Hf$_2$Ti$_3$N$_5$ (R$\bar{3}$m) was studied in LAK, where its calculated band gap equals 0.00 eV.
NaH2Sb3O9 (P-1) was studied in HSE06@PBE, where its calculated band gap equals 3.62 eV.
defect chalcopyrite zinc thiogallate ((001)-plane biaxial strain: +2%, cell clamped out of plane) was studied in SCAN, where its calculated band gap equals 2.67 eV.
Within DFT-LDA, TiZrO$_4$ (R$\bar{3}$m) (P = 10 GPa) is found to have a calculated band gap of 1.72 eV. In experiments on TiZrO4 (alloy, Pbcn) at ambient pressure, the band gap is 3.65 eV (diffuse reflectance at room temperature).
Ba2AlVO6 (Pmm2) was studied in r2SCAN meta-GGA, where its calculated band gap equals 0.70 eV.
Within DFT-LDA, berlinite aluminum phosphate (applied [1$\bar{1}$00]–[11$\bar{2}$0] shear of +3.6%) is found to have a calculated band gap of 5.37 eV. In the lab, unstrained AlPO4 (phase not stated) shows an optical gap of 8.1 eV.
Within DFT-LDA, mercury(I) oxide (Pn$\bar{3}$m) (P = 1 GPa) is found to have a calculated band gap of 0.00 eV.
rocksalt indium arsenide (Fm$\bar{3}$m) was studied in HSE03, where its calculated band gap equals 0.00 eV. In the lab, InAs (zincblende, F-43m) shows a band gap of 0.3 eV (300 K, scanning tunneling spectroscopy).
Within HSE06@PBE, WMoS2Se2 (P3m1) (+2.4% biaxial strain in the (0001) plane) is found to have a calculated band gap of 1.06 eV. Measurements on WMoS2Se2 (alloy, P63/mmc) find an optical gap of 1.74 eV (nanostructure, UV-Vis absorbance).
HfZrO4 (P-4m2) (+1.2% biaxial strain in the (001) plane) was studied in WC, where its calculated band gap equals 3.96 eV.
A two-dimensional structure of Bi$_2$Te$_2$Se (biaxial strain ε$_∥$ = +0.75%) was studied in HSE06@PBE (remark: doubtful: the step to a band edge, which was taken from another method's bands, may not hold here), where its calculated band gap equals 1.31 eV.
Within r2SCAN meta-GGA, CoNi$_3$GeSi$_3$ (Pm) (-1% (001) biaxial strain) is found to have a calculated band gap of 0.00 eV.
Sb2TiAlO6 (Pmm2) (at 2.5 GPa) was studied in DFT (PBE), where its calculated band gap equals 0.00 eV.
Within BLYP, scheelite-type silver pertechnetate (I4$_1$/a) (P = 3 GPa) is found to have a calculated band gap of 1.32 eV.
In$_2$YAlN$_4$ (P1) was studied in DFT-LDA, where its calculated band gap equals 1.10 eV.
Mg2AsBr (R3m) (pressurized to 4 GPa) was studied in HSE06@PBE, where its calculated band gap equals 0.96 eV.
trigonal K$_3$NaCr$_2$O$_8$ (ε_[0001] = +2%, uniaxial) was studied in r2SCAN meta-GGA, where its calculated band gap equals 3.09 eV.
RuAg$_4$ (P$\bar{1}$) was studied in r2SCAN meta-GGA (remark: not the ground state), where its calculated band gap equals 0.00 eV.
Within DFT (PBE), Sn$_7$Ge (P$\bar{4}$3m) (+0.75% (110) biaxial strain) is found to have a calculated band gap of 0.00 eV.
Hg$_4$Zn$_4$S$_5$Se$_3$ (Cm) (+3% [100] uniaxial strain, lateral dimensions fixed) was studied in WC, where its calculated band gap equals 0.48 eV.
W4S3Se5 (P3m1) (+3% biaxial strain in the (0001) plane) was studied in rev-vdW-DF2, where its calculated band gap equals 0.37 eV.
AlB2N3 (Fmm2) (at 3 GPa) was studied in LAK, where its calculated band gap equals 3.25 eV.
Within DFT (PBE), In$_5$Sb$_4$Bi (Imm2) (+1.5% (001) biaxial strain) is found to have a calculated band gap of 0.00 eV.
NaAgSe (P4/nmm) was studied in revPBE, where its calculated band gap equals 0.23 eV.